Calculated properties

Cu₁₂Sb₄S₁₃ (I4̄3m, #217)
functional: r2SCAN+D4
volume per atom: 18.6 Å³/atom
measured: volume = 19.00 Å³/atom (295 K, diffraction)

sodalite-type Ca₄Al₆WO₁₆ (I4̄3m, #217)
functional: revTPSS
effective isotropic shear modulus μ: 34.5 GPa
aggregate Young's modulus: 90.9 GPa
polycrystalline Poisson's ratio ν: 0.320
C11: 108 GPa
C12: 72.2 GPa
C13: 72.2 GPa

Ba₂YInSe₅ (Cmc2₁, #36)
functional: optB86b-vdW
theoretical minimum direct band gap: 1.03 eV
measured: band gap = 2.31 eV (powder, diffuse reflectance)

neodymium ditelluride (P4/nmm, #129)
functional: r2SCAN+D3
volume per atom: 30.6 Å³/atom
measured: volume = 29.30 Å³/atom (diffraction)

fluorite-type AuIn₂
functional: DFT (PBE)
incompressibility: 54 GPa

tetragonal PbTiO3 (P4mm)
functional: r2SCANh
theoretical minimum direct band gap: 4.00 eV

1T-platinum disulphide (P3̄m1, #164)
functional: HSE06+D3
lattice parameter along the a axis: 3.531 angstrom
lattice parameter c: 4.738 angstrom
measured: a = 3.543, c = 5.039 Å (diffraction)

zircon-type erbium(III) phosphate
functional: r2SCAN0
remark: 4f levels left out
theoretical minimum direct band gap: 9.45 eV

perovskite neodymium gallium oxide
functional: AM05
lattice parameter along the a axis: 5.544 angstrom
unit-cell parameter b: 7.711 angstrom
lattice parameter c: 5.408 angstrom
measured: a = 3.841 Å (perovskite, pseudocubic lattice parameter, on the paper's own axes)

iron trigallide (P4₂/mnm, #136), using the r²SCAN-relaxed structure
functional: r2SCAN with independent particles and HSE06's gap, where absorption reaches 1 per μm
remark: by direct transitions alone, 0.62 eV above the indirect gap
theoretical optical band gap: 1.59 eV

Ba₃InS₄Cl (I4/mcm, #140)
functional: r2SCAN meta-GGA
enthalpy of formation: -2.11 eV per atom

zircon-type europium(III) vanadate
functional: revPBE
Eu spin moment: 6.05 μB